Simulation summary

mBJ predicts that Ag₂Li₇N₃ (R3̄m, #166) (remark: doubtful: the run may have ended in a false, metastable or unconverged electronic or spin state) has a calculated smallest direct gap of 2.224 eV.

DFT-r2SCAN predicts that LaYGa2O6 (P4/mmm) (on the lattice of LaYAl2O6) has a calculated band gap of 3.52 eV.

DFT-PBE gives Ti2NbVSi4 (Pmmm) an energy of formation of -0.42 eV per atom.

DFT-r2SCAN gives CaCdGeP₂ (P6₃mc, #186) (remark: without LO-TO splitting) a top optical phonon of 311 cm⁻¹.

Experimentally, unstrained C2FeN2S2 (C2/m) has a volume of 16.92 Å³/atom (10 K, diffraction). rVV10 gives C₂FeN₂S₂ (P1̄, #2) (ε_biax = +1.6% in the (001) plane) a volume of 16.0 Å³ per atom.

PET-OMAD-S (machine-learned potential) gives SrMg2As2 (P-3m1) a volume of 24.6 Å³ per atom.

rev-vdW-DF2 gives WMo3Se6Te2 (P3m1) (+1% uniaxial strain along [1-100]) a hole mass (harmonic mean over directions) of 1.190 m_e, an energy relative to the unstrained cell of 0.973 meV/atom and a uniaxial stress, positive in tension of 1.509 GPa.

PBE+SOC gives AsIn₄N₃ (P4̄3m, #215) a calculated band gap of 0.00 eV.